Simulation summary

KF (potassium fluoride) (Fm-3m) was studied in r2SCAN (remark: without LO-TO splitting), where its highest zone-center phonon frequency equals 193 cm⁻¹. Experimentally, it has a highest zone-centre phonon of 185.8 cm⁻¹. Within r2SCAN, 6H hexagonal perovskite barium germanate (remark: without LO-TO splitting) is found to have a highest zone-center phonon frequency of 713 cm⁻¹. Within r2SCAN+rVV10, CsUVO6 (P2_1/c) (remark: without LO-TO splitting) is found to have a highest zone-center phonon frequency of 1011 cm⁻¹. Ba2SeCl2 (I4/mmm) was studied in r2SCAN+rVV10 (remark: without LO-TO splitting), where its highest zone-center phonon frequency equals 212 cm⁻¹.